Simulation summary

At the SevenNet-l3i5 (machine-learned potential) level, CuAl2-type Ta2Ni [I4/mcm] (-2% biaxial strain in the (100) plane) shows a cell volume per atom of 15.5 Å³ per atom. As measured, unstrained Ta2Ni (I4/mcm) has a volume of 15.69 Å³/atom (diffraction).

According to HISS, Ag₂PtPd [F222, No. 22] has a cell volume per atom of 16.2 Å³ per atom.

According to MEAM (force field), Pt₂Mo [Immm, No. 71] ((100)-plane biaxial strain: +1.6%) has a cell volume per atom of 15.1 Å³ per atom. Experiment gives unstrained Pt2Mo (Immm) a volume of 15.06 Å³/atom (diffraction).

At the r²SCAN+rVV10 level, GaTlSSe [C2/m, No. 12] ([100] axis strained uniaxially by -1.5%) shows a cell volume per atom of 24.8 Å³ per atom.

At the GGA-PBEsol level, Rh₂TiHfBa₂As₄ [C222, No. 21] shows a cell volume per atom of 22.0 Å³ per atom.

According to LDA, NiAs-type BaO [P6₃/mmc, No. 194] has a cell volume per atom of 19.6 Å³ per atom.

At the PET-OMat-S (machine-learned potential) level, YRbS₂ [P6₃/mmc, No. 194] ((101̄0)-plane biaxial strain: +0.75%) shows a cell volume per atom of 27.9 Å³ per atom. Experimentally, unstrained YRbS2 (R-3m) has a volume of 26.95 Å³/atom (302 K, diffraction).

According to optB88-vdW, Ru₂LaSi₂N [I4/mmm, No. 139] ([110] axis strained uniaxially by -1.5%) has a cell volume per atom of 16.2 Å³ per atom.

According to r²SCAN, MgPO3 [R-3] has a cell volume per atom of 9.4 Å³ per atom.

According to GGA-PBEsol, LiScO₂ [R3̄m, No. 166] has a cell volume per atom of 12.4 Å³ per atom.

At the HSE level, ZnCo₂Nb [Fm3̄m, No. 225] ((001)-plane biaxial strain: +1.2%) (remark: doubtful) shows a cell volume per atom of 14.1 Å³ per atom.

At the GGA-PBEsol level, ordered Sc₀.₇₅In₀.₂₅N [Pm3̄m, No. 221] (6 GPa) shows a cell volume per atom of 11.2 Å³ per atom.

At the r²SCAN+SOC level, Pd₂TiSb [P4/mmm, No. 123] shows a cell volume per atom of 16.6 Å³ per atom.

At the r²SCAN level, MgW4AlC2 [P-6m2] shows a cell volume per atom of 13.6 Å³ per atom.

According to HSE, B1 NbC ((110)-plane biaxial strain: +1%) has a cell volume per atom of 11.2 Å³ per atom. Measurements on unstrained NbC (Fm-3m) find a volume of 11.16 Å³/atom (diffraction).

At the GGA-PBEsol level, Lu₃C₂ [P3̄m1, No. 164] shows a cell volume per atom of 18.2 Å³ per atom.

At the rigid-ion Morse (force field) level, ordered Mg₀.₇₅Zn₀.₂₅O [P6̄m2, No. 187] ((0001)-plane biaxial strain: +0.75%) shows a cell volume per atom of 11.3 Å³ per atom.

At the PET-OMat-S (machine-learned potential) level, PtVGe [P2₁/m, No. 11] shows a cell volume per atom of 14.8 Å³ per atom.

According to HISS, Cr₂NbC₂ [R3̄m, No. 166] (remark: doubtful: the cell isn't fully relaxed) has a cell volume per atom of 10.1 Å³ per atom.

According to LDA, CsRbAs2H2 [Cm] has a cell volume per atom of 24.4 Å³ per atom.

According to r²SCAN+D3(BJ), In₂CdS₂Se₂ [C2, No. 5] has a cell volume per atom of 27.1 Å³ per atom.

According to r²SCAN, Ti₂PbO₅ [Pmmn, No. 59] (3 GPa) has a cell volume per atom of 12.1 Å³ per atom.

According to r²SCAN+rVV10, Zn₃NCl₂I [Pm, No. 6] has a cell volume per atom of 21.3 Å³ per atom.

According to MS2, beta-AlCo ((111)-plane biaxial strain: +3%) has a cell volume per atom of 11.9 Å³ per atom.